Computed values

When a neutral antimony-on-tellurium antisite (Sb_Te) (next to 3 In, 2 Sb and 1 Te) in triclinic InSbTe3 in P-1, No. 2 (30-atom cell, from the pure elements) is calculated with PBE, the formation energy is 0.41 eV.

We ran HSE06 on a (100) slab of orthorhombic ZrTiO4 (zirconium titanium oxide) in Pmma, No. 51 (7.8 Å film) and found that its theoretical band gap is 3.95 eV. As measured, bulk ZrTiO4 (alloy, Pbcn) has a band gap of 3.65 eV (diffuse reflectance at room temperature).

We ran PBE on a (001) slab of MgO (magnesium oxide) (8.5 Å film) and found that its surface energy is 0.88 J/m². When it is measured, the surface energy is 1.2 J/m² ((001) face, extrapolated to 0 K, cleavage or contact angle).

We ran PBEsol on the (010) surface of InGaAlAs3 in Imm2 (4.1 Å film) and found that its mean distance to the nearest neighbour is 2.445 Å, its distance between the film's outermost nuclei is 3.029 Å and its shortest distance between two atoms is 2.405 Å.

We ran LDA on monoclinic Hf3ZrTi4Si8 (hafnium zirconium titanium silicide) in Pm, No. 6 and found that its density of states within about 0.4 eV of the Fermi level is 0.366 states/eV per atom.

When a (001) slab of monoclinic IrCoGe2 (iridium cobalt germanide) in P21, No. 4 (9.6 Å film) is calculated with PBE, the work function is 4.58 eV.

When orthorhombic SnO (tin oxide) in Pmn21, No. 31 is calculated with rev-vdW-DF2, the theoretical band gap is 1.43 eV. Measurements on SnO (P4/nmm) find a band gap of 0.7 eV.

When nitrogen at the oxygen position (N_O) in tetragonal SrCu2O2 (strontium copper oxide) in I41/amd, No. 141 (12.5% N) is calculated with PBEsol+D3(BJ), the theoretical widest gap near the Fermi level is 1.464 eV and the theoretical gap between filled and empty levels is 0.000 eV. In the lab, undoped SrCu2O2 (I41/amd) shows a band gap of 3.3 eV (298 K).